Simulation summary

compound; symmetry; case; experimental value; method; remark; result
mercurous bromide (HgBr); P63mc; -; -; r2SCAN+D3(BJ); doubtful; "near-Fermi-level density of states (DOS, window half-width ≈ 0.2 eV) 0.457 states/eV per atom; Fermi velocity averaged over the Fermi surface 3.524 10⁵ m/s"
Mn3PtRu2Sb3; P3m1; -; -; DFT (PBE); -; "near-Fermi-level density of states (DOS, window half-width ≈ 0.2 eV) 0.660 states/eV per atom; DOS spin polarization near E_F -3.17 %; largest atomic spin magnetic moment 3.477 μ_B"
ZnGePAs; R3m; -; -; DFT (PBE); -; "near-Fermi-level density of states (DOS, window half-width ≈ 0.2 eV) 0.223 states/eV per atom; Fermi velocity averaged over the Fermi surface 4.319 10⁵ m/s"
Lu2RhCoC2; Pmmm; -; -; DFT (PBE); -; near-Fermi-level density of states (DOS, window half-width ≈ 0.2 eV) 0.543 states/eV per atom
titanium disilicide (TiSi2); Fm-3m; -; -; AM05; -; "near-Fermi-level density of states (DOS, window half-width ≈ 0.2 eV) 1.119 states/eV per atom; Fermi velocity averaged over the Fermi surface 3.476 10⁵ m/s; largest atomic spin magnetic moment 0.000 μ_B"
HfVGe2; R-3m; on the lattice of HfTiGe2; -; DFT (PBEsol); -; "near-Fermi-level density of states (DOS, window half-width ≈ 0.2 eV) 0.739 states/eV per atom; Fermi velocity averaged over the Fermi surface 2.376 10⁵ m/s; DOS spin polarization near E_F 43.63 %; largest atomic spin magnetic moment 0.808 μ_B"
AgCuNiSn; F-43m; -; -; PW91; -; "near-Fermi-level density of states (DOS, window half-width ≈ 0.2 eV) 0.413 states/eV per atom; Fermi velocity averaged over the Fermi surface 8.080 10⁵ m/s"
RuCoNiSi6; P3m1; -; -; DFT-LDA; -; near-Fermi-level density of states (DOS, window half-width ≈ 0.2 eV) 0.371 states/eV per atom
Mn3Sn; P63/mmc; spins alternating (0001) planes; Mn3Sn (hexagonal, AB-stacked breathing kagome, P63/mmc): ordered moment = 3 μB (for Mn, neutron diffraction); DFT (PBE); -; "near-Fermi-level density of states (DOS, window half-width ≈ 0.2 eV) 0.684 states/eV per atom; largest atomic spin magnetic moment 2.054 μ_B; total energy relative to the ferromagnetically initialized calculation -39.28 meV per Mn atom"
In2PSb; R3m; at 3 GPa; -; DFT (PBEsol); doubtful; near-Fermi-level density of states (DOS, window half-width ≈ 0.2 eV) 0.038 states/eV per atom
CoPd2NiGe4; Pm; +0.75% uniaxial strain along [001]; -; LAK; -; near-Fermi-level density of states (DOS, window half-width ≈ 0.2 eV) 0.276 states/eV per atom
CoNiSn2; Pmm2; -1.2% uniaxial strain along [100]; -; DFT (PBE); -; "near-Fermi-level density of states (DOS, window half-width ≈ 0.2 eV) 0.528 states/eV per atom; Fermi velocity averaged over the Fermi surface 3.252 10⁵ m/s; DOS spin polarization near E_F -48.45 %; largest atomic spin magnetic moment 0.548 μ_B; strain-induced change in total energy 0.058 meV atom⁻¹; uniaxial normal stress (compression negative) -0.453 GPa"
zirconium monosilicide (ZrSi); Fm-3m; -; -; DFT (PBE); -; "near-Fermi-level density of states (DOS, window half-width ≈ 0.2 eV) 0.250 states/eV per atom; Fermi velocity averaged over the Fermi surface 4.397 10⁵ m/s; Hill-averaged shear modulus G_H 46.13 GPa; Young's modulus (Voigt–Reuss–Hill average) 121.9 GPa; second-order elastic constant C11 267.1 GPa; second-order elastic constant C12 37.10 GPa"
WAs; I41md; -; -; SCAN; -; "near-Fermi-level density of states (DOS, window half-width ≈ 0.2 eV) 0.550 states/eV per atom; Fermi velocity averaged over the Fermi surface 4.586 10⁵ m/s"
Y2RhZn; P4/mmm; -3% biaxial strain in the (001) plane; -; DFT (PBE); -; "near-Fermi-level density of states (DOS, window half-width ≈ 0.2 eV) 0.695 states/eV per atom; mean biaxial stress (tension positive) -3.433 GPa"
Lu4IrAuAg2; R-3m; -2.4% uniaxial strain along [0001]; -; DFT-LDA; -; near-Fermi-level density of states (DOS, window half-width ≈ 0.2 eV) 0.565 states/eV per atom